DFT results

DFT-PBEsol predicts that Ag2HgCl2Br2 (space group C2, monoclinic) (+3.38% shear strain between [001] and [010]) (remark: doubtful) has a mean electronic dielectric constant ε∞ of 4.529 and an orientationally averaged refractive index in the long-wavelength limit of 2.128.
DFT-r2SCAN predicts that RbK4AuBi2 (space group R-3m, rhombohedral) (remark: doubtful) has a mean electronic dielectric constant ε∞ of 7.009 and an orientationally averaged refractive index in the long-wavelength limit of 2.647.
DFT-PBEsol gives PbCl2-type CdF2 a mean electronic dielectric constant ε∞ of 3.159 and an orientationally averaged refractive index in the long-wavelength limit of 1.777. Experiment gives CdF2 (Fm-3m) a refractive index of 1.562 (at 589 nm). Experiment gives CdF2 (fluorite, Fm-3m) an electronic permittivity of 2.4.
DFT-PBEsol gives LiAg2In3O6 (space group C2/m) (remark: doubtful) a mean electronic dielectric constant ε∞ of 4.905 and an orientationally averaged refractive index in the long-wavelength limit of 2.215.
DFT-PBEsol gives MgCdZn3Te5 (space group R3m) (remark: doubtful) a mean electronic dielectric constant ε∞ of 8.230 and an orientationally averaged refractive index in the long-wavelength limit of 2.869.
DFT-r2SCAN predicts that MgCdZn2Te3S (space group Cm, monoclinic) has a mean electronic dielectric constant ε∞ of 6.571 and an orientationally averaged refractive index in the long-wavelength limit of 2.563.
DFT-r2SCAN gives KTlTeSe4 (space group Cm) (+2.4% biaxial strain in the (001) plane) (remark: doubtful) a mean electronic dielectric constant ε∞ of 9.153 and an orientationally averaged refractive index in the long-wavelength limit of 3.026.
DFT-PBEsol gives B4P2AsSb (space group Amm2, orthorhombic) (remark: doubtful) a mean electronic dielectric constant ε∞ of 10.41, a lattice thermal conductivity at room temperature, averaged over x, y and z of 192.1 W m-1 K-1, an average lattice thermal conductivity of the isotopically pure crystal at room temperature of 224.9 W m-1 K-1 and an orientationally averaged refractive index in the long-wavelength limit of 3.227.
r2SCAN+D4 predicts that MgCdSeS (space group Cc, monoclinic) has a mean electronic dielectric constant ε∞ of 4.835 and an orientationally averaged refractive index in the long-wavelength limit of 2.199.
DFT-r2SCAN gives AuInTe2 (space group P1, triclinic) (+1.6% biaxial strain in the (001) plane) (remark: doubtful) a mean electronic dielectric constant ε∞ of 9.663 and an orientationally averaged refractive index in the long-wavelength limit of 3.109. When AuInTe2 (amorphous) is measured, the refractive index is 3.8 (film, at 650 nm).
DFT-PBEsol gives Tl2PtBr5F (space group I4mm) (remark: doubtful) a mean electronic dielectric constant ε∞ of 5.335 and an orientationally averaged refractive index in the long-wavelength limit of 2.310.
DFT-PBEsol predicts that TlTeS (space group P1, triclinic) (+2.25% biaxial strain in the (001) plane) (remark: doubtful) has a mean electronic dielectric constant ε∞ of 16.78 and an orientationally averaged refractive index in the long-wavelength limit of 4.097.
DFT-PBEsol predicts that CsVOBr4 (space group C2) (remark: doubtful) has a mean electronic dielectric constant ε∞ of 4.495 and an orientationally averaged refractive index in the long-wavelength limit of 2.120.
DFT-PBEsol gives ZnIn2SnO6 (space group R3) (+2.4% uniaxial strain along [0001], other dimensions held) (remark: doubtful) a mean electronic dielectric constant ε∞ of 5.085 and an orientationally averaged refractive index in the long-wavelength limit of 2.255.
DFT-PBEsol gives beta-Ga2Se3 (space group Cc) (+1.6% biaxial strain in the (001) plane, other dimensions held) (remark: doubtful) a mean electronic dielectric constant ε∞ of 8.258 and an orientationally averaged refractive index in the long-wavelength limit of 2.874. In experiments on unstrained Ga2Se3 (F-43m), the refractive index is 2.7 (Wemple-DiDomenico fit to the index from reflectance below the gap). In experiments on unstrained Ga2Se3 (phase not stated), the electronic permittivity is 8.9.
SOGGA11 gives Rb2NaAuO (space group P4/mmm) (remark: doubtful) a mean electronic dielectric constant ε∞ of 4.684 and an orientationally averaged refractive index in the long-wavelength limit of 2.164.